Simulation summary

STaTe (space group I4̄m2) by PBEsol -> a 7.224 angstrom, cell parameter along the c axis 10.89 angstrom, mass density 7.960 g/cc, mean distance to the closest neighbouring atom 2.564 angstrom, minimum nearest-neighbour distance 2.408 angstrom
Ga₈S₄Se₃Te, two-dimensional crystal by PET-OMAD-S (machine-learned potential) -> enthalpy of formation -0.6 eV/atom
SiO₂ (silicon(IV) oxide) (space group Pna2₁), (010) face, slab thickness = 7.1 Å by HSE06@PBE -> VBM depth below vacuum 9.4 eV; vs measured: SiO2 (amorphous): ionisation energy = 9.4 eV
InO₂S₂Ta (space group Cmmm), (100) face, slab thickness = 13.5 Å by PBE -> electron affinity 7.0 eV
CoNi₂Si₆ (space group P3̄m1) by PBE (remark: doubtful: it includes the strain energy of another functional's geometry) -> enthalpy of formation -0.4 eV/atom
O₄RuW (space group Cmmm), point defect P(O) (next to 2 Ru and 1 W), P doping level: 25% by PBE -> mean density of states in a window of roughly ±0.4 eV centred on EF 0.423 states/eV per atom
Al₅Mg, thin (010)-oriented layer, approximately 7 Å thick, {110} in cubic notation, with indium replacing the outermost aluminum by PBEsol -> electron work function 3.8 eV
Ag (metallic silver) (space group Fm3̄m) by PET-OMAD-S (machine-learned potential) -> V/N 17 Å³ per atom; vs measured: volume = 17.05 Å³/atom (293 K, diffraction)
La₃O₆Sc (space group Amm2) by B3LYP -> theoretical widest DOS gap near the Fermi level EF 5.536 eV, theoretical energy separation between the highest filled and lowest empty states 5.536 eV
zinc-blende HgSe (space group F-43m), Al substituting for Hg, 6.25% Al by PBEsol -> a 6.121 angstrom, avg. dopant–NN distance (4 neighbors) 2.440 angstrom, per-atom volume change ΔV/V0 -0.584 %
SiS2, (110) film, about 10 Å thick, with Se for the outermost S by LDA -> VBM depth below vacuum 6.1 eV
CNbTa (space group P3m1), point defect Taᵢ⁰, pure-element reservoirs, 27-atom supercell by PBEsol -> defect formation enthalpy ΔHf 7.9 eV
Cl₃CsSc (space group P6₃/mmc), point defect V(Cl)⁰, supercell of 30 atoms by PBE -> average outward relaxation of the first-neighbor shell around the defect -0.049 angstrom, maximum change in position of a host atom 0.128 angstrom
AsGa₃P₂ (space group P3m1) by LDA -> enthalpy of formation -0.4 eV/atom
BaFe2P2O8 (space group P-1), (100) surface, 12.1 Å film by r2SCAN -> maximum spin magnetic moment on a single atom 3.697 μ_B
NiAs2 (space group P-1), neutral Li interstitial, 30-atom cell, Ni-rich by PBE (remark: doubtful: it includes the strain energy of another functional's geometry) -> defect formation enthalpy ΔHf -0.1 eV
H₃MnSn (space group Cmcm) by LDA -> enthalpy of formation 0.0 eV/atom
LuSc3Au4Sn4 (space group P-43m) by HSE06 (remark: doubtful: it includes the strain energy of another functional's geometry) -> formation energy referenced to the F4̄3m phases of ScAuSn and LuAuSn 1.943 meV/atom
AuGa (space group Pnma), (001) surface, 9.7 Å film by PBE -> E_surf 0.8 J/m²
Al₅As₆Ga (space group C2/m), point defect Ga(Al)⁰ (site 2 of 3), pure-element reservoirs, 36-atom supercell by r2SCAN (remark: doubtful: it includes the strain energy of another functional's geometry) -> defect formation enthalpy ΔHf 0.7 eV
fluorite-type CoSi2 (space group Fm-3m) by PBE (remark: doubtful: it includes the strain energy of another functional's geometry) -> enthalpy of formation -0.4 eV/atom; vs measured: formation enthalpy = -99 kJ/mol, or -0.342 eV/atom (298 K)
BiCaFS₂ (space group P4/nmm), two-dimensional crystal, 2-layer-thick film by PBE+D3(BJ) -> mean distance to the closest neighbouring atom 2.507 angstrom, distance between the outermost atomic planes 24.58 angstrom, mean interlayer spacing ⟨d⟩ 13.75 angstrom
Al₄Li₅ (space group P3̄m1) by PBE -> lowest Γ-point phonon frequency excluding acoustic modes (imaginary reported as negative) 114.3 1/cm
HfSe₄Zr (space group C2/m) by LDA (remark: doubtful: the gap is so narrow that the bands may be inverted) -> hole effective mass (harmonic mean over directions) 0.258 mₑ
Al₂Ga₃NP₄ (space group R3m) by PBE (remark: doubtful: it includes the strain energy of another functional's geometry) -> enthalpy of formation -0.4 eV/atom
ThSb₂ (thorium diantimonide) (space group P4/nmm), (100) face, slab thickness = 10.9 Å by r2SCAN -> E_surf 1.1 J/m²
alpha-tungsten monoboride (space group I4₁/amd), (110) face, slab thickness = 5.5 Å by vdW-DF -> mean density of states in a window of roughly ±0.4 eV centred on EF 0.457 states/eV per atom
MoO2-type technetium(IV) oxide, (010) face, slab thickness = 4.8 Å by r2SCAN (remark: doubtful: it includes the strain energy of another functional's geometry) -> E_surf 1.8 J/m²
K2PtCl6-type Cl₆Rb₂W, point defect Wᵢ⁰, supercell of 36 atoms by PBEsol (remark: doubtful: the average over energy may be far from the value at the Fermi level itself, and can even change the other way) -> mean density of states in a window of roughly ±0.4 eV centred on EF 0.705 states/eV per atom
CMoW (space group P2₁/c) by PBE -> ΘD (elastic) 506.7 K
TaNbC2 (space group P-6m2), (11-20) surface, 9.2 Å film by SCAN -> electron work function 4.1 eV
orthorhombic barium metatitanate, biaxially strained by -2.4% in the (001) plane by PBEsol -> a 3.860 angstrom, b-axis length 5.519 angstrom, cell parameter along the c axis 5.782 angstrom; vs measured: BaTiO3 (Amm2): a = 3.99, b = 5.669, c = 5.682 Å (diffraction, on the paper's own axes)